Crystal	Space group	Case	Functional	Remark	Result	experiment
MgCd3Zn2O6	Pm	In substituting for Mg, 1 in 4	PBEsol	-	substitution energy E_sub 1.99 eV	-
6R-tantalum disulfide	-	selenium-for-tantalum substitution (site 2 of 2), 1 out of 8	TM	-	DOS within ~0.4 eV of EF 0.405 states/eV per atom	-
Al3Fe4Ge	P4/mmm, #123	lead-for-aluminum substitution (site 2 of 2), 1 out of 12	PBEsol	-	unit cell dimension a 2.866 angstrom; unit-cell parameter c 11.46 angstrom; average distance from the dopant site to its 8 nearest neighbors 2.580 angstrom; relative change in mean atomic volume 2.545 %	-
PdSrTe (110) surface	I4_1md, #109	thickness t = 18.8 Å	r2SCAN	-	electron affinity 3.14 eV	-
Al2Cu8NiRu	P3m1, #156	neutral aluminum-site vacancy (next to 8 Cu), 36-atom supercell, referenced to the pure elements	PET-OMat-S (machine-learned potential)	-	formation enthalpy 1.50 eV	-
V5B2C	I4/mcm, #140	neutral boron self-interstitial, 32-atom supercell, referenced to the pure elements	LAK	doubtful: it includes the strain energy of another functional's geometry	formation enthalpy 1.12 eV	-
Si8CGe7	Pmm2, #25	antimony-for-silicon substitution (site 4 of 6), 1 out of 16	GFN1-xTB (tight binding)	-	theoretical highest occupied to lowest unoccupied eigenvalue gap 0.000 eV	-
NbWS3Te	Pm	neutral Nb-on-W antisite, 36-atom cell	r2SCAN+D3(BJ)	-	DOS within ~0.4 eV of EF 0.463 states/eV per atom	-
AlZnBa2 (11-20) surface	R3m, #160	thickness t = 4.5 Å	r2SCAN	-	surface energy γ 0.51 J m⁻²	-
Ga4P2AsSb	Pm, #6	neutral antisite gallium on the phosphorus sublattice (site 1 of 2), supercell of 32 atoms	HSE06	-	theoretical largest eigenvalue gap in the neighborhood of the Fermi level 0.203 eV; theoretical highest occupied to lowest unoccupied eigenvalue gap 0.000 eV	-
MnInF3	C2/m, #12	-	HSE06	not the ground state	unit cell dimension a 10.85 angstrom; cell parameter along the b axis 4.158 angstrom; unit-cell parameter c 8.457 angstrom; D_calc 3.990 g/cm^3; mean nearest-neighbour (NN) spacing 2.112 angstrom; lattice parameter β (conventional cell) 98.39 deg	-
AlSiO3	P-31m, #162	-	HSE06	-	elastic tensor component C44 65.06 GPa; Voigt-Reuss-Hill Poisson ratio ν_VRH 0.256; vL (polycrystal) 9.659 km s⁻¹; polycrystalline shear wave velocity 5.529 km s⁻¹; Debye temperature (elastic) 829.3 K	-
ZnLa2O4	C2/m, #12	sulfur-for-oxygen substitution (site 4 of 4), 6.25% S substitution	LDA	-	theoretical largest eigenvalue gap in the neighborhood of the Fermi level 2.851 eV; theoretical highest occupied to lowest unoccupied eigenvalue gap 2.851 eV	-
Mg2SrP2O8	P-3, #147	-	PBEsol	without LO-TO splitting	highest Γ-point phonon frequency 1168 1/cm	-
ThZrTiO6	Cm	(010) surface, 5.8 Å film	HISS	-	theoretical minimum direct band gap 5.880 eV	-
SrSnO3	Cmcm	-	PBEsol	-	mean atomic volume 13.2 Å³ per atom	SrSnO3 (Pnma): volume = 13.07 Å³/atom (diffraction)